ScTiNi2 (P4/mmm, tetragonal), spin-orbit: if heavy; isotropic Eliashberg theory in r2SCAN; isotropic Eliashberg T_c 3.9 K
LiGaO2 (lithium gallate) (I-42d, tetragonal), temperature: 300; Boltzmann equation in PET-MAD, on a structure that the potential relaxed and DFT didn't; wave-like tunneling fraction of κ_L at 300 K from the Boltzmann transport equation with a machine learning potential 1.06 %; relative weight of the four-phonon channel in the scattering of phonons that carry heat, from MLIP-based Boltzmann transport at 300 K 4.6 %; phonon mean free path at 50% cumulative lattice thermal conductivity at 300 K (BTE, machine-learning potential) 68.6 nm; phonon thermal conductivity along a at 300 K from the BTE with MLIP force constants 18.66 W m-1 K-1; lattice thermal conductivity κ_b at 300 K from BTE calculations with an ML potential 18.66 W m-1 K-1; κ_L along c at 300 K (MLIP-BTE) 26.56 W m-1 K-1; vs observed: LiGaO2 (Pna21): thermal conductivity = 17 W/(m K) (single crystal, 295 K, 3-omega)
TiVO3 (R3c, rhombohedral), temperature: 300; DFT (r2SCAN); relative weight of four-phonon processes in the scattering of heat-conducting phonons at 300 K (r2SCAN Boltzmann transport) 2.8 %; phonon mean-free-path at a normalised accumulated thermal conductivity of 0.5 at 300 K (Peierls–Boltzmann equation, r²SCAN) 44.6 nm
B4AsP3 (I-42m, tetragonal); hybrid DFT (HSE06); calculated minimum direct band gap 2.04 eV; volumetric mass density 3.64 g/cm³
1T-germanium ditelluride; r2SCAN+D4, from the Fermi surface; mean intraband plasma frequency 4.55 eV
Ag2Mo3Te6 (P-31m, trigonal); r2SCAN+rVV10; volume 23.9 Å³/atom
(111)-oriented NaPrFeAlO6 surface (P2_1/m, monoclinic); DFT (r2SCAN); surface energy γ 1.16 J/m^2
Ba3Th3Cu6Sb8 (R3, rhombohedral); r2SCAN+rVV10; formation energy per atom -0.76 eV per atom